Zr₂O₃ (P4₂/nmc, #137) by GGA-PBE → D_calc 6.70 g cm⁻³, formation energy with respect to competing phases 32 meV atom⁻¹, cohesive energy of the solid 7.43 eV/atom, total density of states (TDOS) at EF 0.18 per eV per atom
cubic Rb₂KScF₆ by GGA-PBE → volume per atom 19.4 A^3/atom [experiment: volume 18.34 Å³/atom (300 K, diffraction)]
Sr₂YSbO₆ (P2₁/c, #14) by GGA-PBE → E_f -2.66 eV/atom
Ra₂AcTaO₆ (R3̄, #148) by r²SCANh → calculated minimum direct band gap 5.08 eV, D_calc 9.19 g cm⁻³, formation energy with respect to competing phases -16 meV atom⁻¹
β-MnO2 (P42/mnm), double counting: following, kelvin: 600 by PBEsol+DMFT at 600 K → magnetic-ion share of the DOS at whichever edge of that gap has the smaller share 54 %
PaPtGe (P6̄m2, #187) by r2SCAN meta-GGA → calculated VBM–CBM gap 0.00 eV
NaLiMn2Cl6 (Pmn21) by a study of an altermagnet's splitting in HSE06 (with r²SCAN's k-mesh correction) (remark: from a coarse k-mesh) → average altermagnetic spin splitting (HSE06) 0.007 eV
CsTlF₃ (Fm3̄m, #225) by r²SCAN+rVV10 → volume per atom 21.4 A^3/atom